Crystal	Symmetry	observed	Method	E_f [eV/atom]
CrMo6W2	P-3m1	-	r²SCAN	0.1
Sn6PdSr2	P-3m1	-	r²SCAN	-0.5
LaCoSn	C2/m	-	r²SCAN	-0.4
EuLiO2	Pnma	-	r²SCAN	-2.7
CuSO4 (copper sulfate)	P-1	CuSO4 (orthorhombic, Pnma): formation enthalpy -769.9 kJ/mol (298 K)	r²SCAN	-1.2
Cu3KCs2P2	R-3m	-	r2SCAN+rVV10	-0.3
hexagonal terbium hydroxide	P63/m	-	r²SCAN	-2.1
SmLaNI2Br	C2/m	-	r2SCAN+rVV10	-1.9
GaIr	C2/m	GaIr (Pm-3m): formation enthalpy -86.6 kJ/mol (298 K, direct synthesis calorimetry)	r²SCAN	-0.4
PuCa2KO6	R3	-	r2SCAN+U	-2.7
Na2ScGaBr6	R3	-	r2SCAN+rVV10	-1.6
NaTiO5P	P21/c	-	r²SCAN	-2.8